DFT results

Within PBEsol, dibarium titanate (Ba₂TiO₄) [#139] is found to have a calculated largest energy gap near the Fermi level of 1.802 eV and a calculated energy gap between occupied and unoccupied states of 1.802 eV.

Within rev-vdW-DF2, a mercury atom occupying an aluminum lattice site (next to 4 As) in Ga₃Al₃P₂As₄ [#8] (11.1% Hg) is found to have a calculated largest energy gap near the Fermi level of 0.595 eV and a calculated energy gap between occupied and unoccupied states of 0.000 eV.

A neutral arsenic antisite on the aluminum site (next to 1 As and 3 P) in ordered AlP₀.₅As₀.₅ [#160] (28-atom cell) was studied in mBJ (remark: doubtful), where its calculated largest energy gap near the Fermi level equals 0.963 eV.

Ba substituting for Ca in CaMnF4 [I4/mcm] (1 in 4) was studied in PBE, where its calculated largest energy gap near the Fermi level equals 2.224 eV and its calculated energy gap between occupied and unoccupied states equals 2.224 eV.

α-lithium iodate was studied in HSE06, where its calculated largest energy gap near the Fermi level equals 5.004 eV and its calculated energy gap between occupied and unoccupied states equals 5.004 eV. Experiment gives LiIO3 (P63) a band gap of 4.0 eV (room-temperature experimental gap).

Within PBEsol, Pb₃MgSe₂Te₂ [#166] is found to have a calculated largest energy gap near the Fermi level of 0.328 eV and a calculated energy gap between occupied and unoccupied states of 0.328 eV.

A neutral vacant silicon site (site 4 of 7) in ordered Sn₀.₁₂₅Si₀.₈₇₅C [#6] (32-atom cell) was studied in HSE06@PBE, where its calculated largest energy gap near the Fermi level equals 1.036 eV and its calculated energy gap between occupied and unoccupied states equals 0.842 eV.

A neutral In vacancy (site 2 of 2) in InGaAlN3 [P3m1] (36-atom cell) was studied in HSE06 (remark: doubtful), where its calculated largest energy gap near the Fermi level equals 0.568 eV.

A tellurium atom occupying a selenium lattice site (site 2 of 6) in MgCd₄ZnSe₆ [#6] (1 in 12) was studied in TPSS, where its calculated largest energy gap near the Fermi level equals 1.031 eV and its calculated energy gap between occupied and unoccupied states equals 1.031 eV.

Within HSE06, N substituting for O (site 3 of 3) in huntite-type YFe3B4O12 [R32] (8.33% N) (remark: not the ground state) is found to have a calculated largest energy gap near the Fermi level of 1.814 eV, a calculated energy gap between occupied and unoccupied states of 1.814 eV, a total magnetic moment per cell of 14 Bohr magnetons and a largest on-site spin moment of 4.292 Bohr magnetons.

Within PBEsol, a neutral Ge-on-Si antisite (next to 2 Ge and 2 Si) in Ge2Si [C2/m] (36-atom cell) is found to have a calculated largest energy gap near the Fermi level of 0.265 eV and a calculated energy gap between occupied and unoccupied states of 0.265 eV.

Within HSE06@PBE, a neutral aluminum antisite on the indium site (6-fold site) in ordered InGa₀.₅Al₀.₅O₃ [#8] (30-atom cell) is found to have a calculated largest energy gap near the Fermi level of 2.947 eV and a calculated energy gap between occupied and unoccupied states of 2.947 eV.